First-principles data

compound  symmetry  method  volume [Å³ per atom]  experimental value
rhombohedral BSiPN4  R3  r2SCAN  11.7  -
B19 IrMo  -  optB88-vdW  15.1  volume 14.64 Å³/atom (diffraction)